DFT results

compound; space group; system; experimental value; method; remark; work function φ [eV]
SrSi2; P4132; (001) surface, 6.5 Å film; -; DFT-r2SCAN; -; 3.39
face-centered cubic Ag (111); -; film 21.5 angstroms in thickness; work function 4.6 eV (single crystal, (111) face, UPS secondary electron cutoff); DFT (LDA); -; 4.90
fcc Co (001); -; film 8.7 angstroms in thickness; Co (fcc, Fm-3m): work function 5 eV; DFT-PBE; -; 4.65
α-rhombohedral B (0001); -; film 4.2 angstroms in thickness; B (phase not stated): work function 4.6 eV (contact potential); DFT-PBE; -; 5.16
Al3 Co1 (11-20); R-3m, #166; film 8.4 angstroms in thickness; -; DFT-PBEsol; -; 4.14
MoCrB2; I41md; (110) surface, 6.4 Å film; -; DFT-PBE; doubtful; 4.78
RuGe2; Fm-3m; (111) surface, 10.2 Å film; -; DFT-PBEsol; -; 4.55
Cs1 Mn1 P1 (100); P4/nmm, #129; film 9.5 angstroms in thickness; -; DFT (LDA); -; 2.44
hcp Pd; P63/mmc; (0001) surface, 4.6 Å film; Pd (Fm-3m): work function 5.22 eV (polycrystal, photoelectric effect); DFT-PBEsol; -; 5.35
HfSnS2Se2; P2/m; sheet, 3 layers; -; rVV10; -; 5.99
Heusler MnFe2Si (110); -; film 5.8 angstroms in thickness; -; DFT (LDA); -; 5.12
bcc W (111); -; film 5.5 angstroms in thickness; work function 4.6 eV ((111) face, clean substrate before CO adsorption); DFT-PBEsol; -; 4.28
naquite (FeSi); -; (001) slab, film 8.8 angstroms in thickness; -; DFT-PBEsol; doubtful; 4.56
V2CO2; -; Fe substituting for V in a sheet, 1 in 8; -; DFT-PBEsol; doubtful; 5.73
rutile CrO2 (100); P42/mnm, #136; film 6.6 angstroms in thickness; -; DFT-PBEsol; -; 6.01
Mo1 Te2 (001); Pa-3, #205; film 13.5 angstroms in thickness; Mo1 Te2 (2H, P63/mmc): work function 4.8 eV ((001) face, 300 K, photoelectron spectroscopy); DFT-PBE; doubtful: the cells may differ in a second way, such as a distortion that only some of them made, so their differences needn't come from the stated change; 4.67